Formula  Symmetry  Case  experiment  Method  Result
trigonal WMo₂  P3̄m1, No. 164  +1% (0001) biaxial strain  -  optB88-vdW  min. optical phonon freq. at Γ (imag. as negative) 164.6 cm⁻¹
Ge3Si2C3  P3m1  -  -  DFT-PBEsol  D(E) averaged from about 0.2 eV below to about 0.2 eV above EF 0.266 states/eV per atom
trigonal SnReS₄  P3m1, No. 156  external pressure of 1.5 GPa  -  rev-vdW-DF2  D(E) averaged from about 0.2 eV below to about 0.2 eV above EF 0.439 states/eV per atom; spin polarization P close to the Fermi level 72.56 %; maximum atom-resolved spin moment 0.763 μB
trigonal Al₂Cu  P3̄m1, No. 164  +1.2% (0001) biaxial strain  unstrained Al2Cu (I4/mcm): volume = 14.96 Å³/atom (diffraction)  EAM (force field)  average volume per atom 14.0 Å^3/atom